Simulation summary

SevenNet-0 (machine-learned potential) gives KAlHf2O6 [Amm2] a lowest q = 0 optical phonon frequency ν<sub>opt</sub> (minus sign if imaginary) of -51.19 cm⁻¹.
DFT-PBE predicts that ordered Sn<sub>0.5</sub>Si<sub>1.5</sub>GeC [#156] has a density of electronic states g(E) within roughly 0.2 eV on either side of the Fermi level of 0.200 states/eV per atom.
PBEsol+D3(BJ) gives Na<sub>2</sub>HCl [#166] ((0001) biaxial strain, ε = -2.4%) (remark: without LO-TO splitting) a highest-frequency Γ mode without LO–TO splitting of 728 cm⁻¹.
MACE-MPA-0 (machine-learned potential) predicts that Cd<sub>4</sub>Mg<sub>2</sub>S<sub>3</sub>Se<sub>3</sub> [#156] has an E<sub>form</sub> of -0.86 eV/atom.
PBE+D3(BJ) gives LaYTe6 [Amm2] (-1% biaxial strain in the (001) plane) a volume per atom of 29.6 A^3/atom.
PBE+D3(BJ) gives HfSnS<sub>4</sub> [#164] (at a pressure of 2 GPa) a dilatation ΔV/V of -5.015 %.
DFT (LDA) predicts that WReS<sub>2</sub>Se<sub>2</sub> [#6] ((001) biaxial strain, ε = +4.5%) has a strain energy of 39.30 meV per atom and a half-trace of the in-plane stress tensor (compression negative) of 7.565 GPa.
DFT (r2SCAN) gives In<sub>2</sub>GaP<sub>3</sub> [#44] (sheared by +2.25% between the [010] and [001] axes) a lowest q = 0 optical phonon frequency ν<sub>opt</sub> (minus sign if imaginary) of 70.44 cm⁻¹.
GFN1-xTB (tight binding) predicts that ordered Si<sub>0.5</sub>Ge<sub>0.5</sub> [#187] has a second-order elastic constant C<sub>44</sub> of 28.74 GPa, a Poisson's ratio (Hill) of 0.288, a theoretical Vickers hardness (H<sub>v</sub>, empirical model) of 5.642 GPa, a polycrystalline P-wave velocity of 5.900 km s⁻¹, a polycrystalline transverse sound velocity of 3.219 km s⁻¹ and a Θ<sub>D</sub> (elastic) of 374.8 K.
DFT-PBEsol predicts that Cs3Bi [Fm-3m] has a volume per atom of 48.6 A^3/atom.
DFT (r2SCAN) gives AgAsSe2 [R-3m] (at 1.5 GPa) a dilatation ΔV/V of -1.972 %.
DFT (LDA) predicts that RuNiAl<sub>2</sub> [#123] ([001] axis strained uniaxially by +2.4%) has a calculated bandgap energy of 0.00 eV.
optB88-vdW predicts that L12 NiPt<sub>3</sub> [#221] has a volume per atom of 14.7 A^3/atom.
MACE-MPA-0 (machine-learned potential) predicts that Ge3N4 [P31c] (remark: without LO-TO splitting) has a highest-frequency Γ mode without LO–TO splitting of 797 cm⁻¹. Measurements on Ge3N4 (Fd-3m) find a highest zone-centre phonon of 856 cm⁻¹ (powder, Raman spectroscopy).
PET-OMat-S (machine-learned potential) predicts that W<sub>2</sub>TaSi<sub>6</sub> [#12] (remark: without LO-TO splitting) has a highest-frequency Γ mode without LO–TO splitting of 407 cm⁻¹.
DFT-PBEsol gives rock-salt titanium monocarbide a volume per atom of 9.9 A^3/atom. Experiment gives it a volume of 10.13 Å³/atom (diffraction).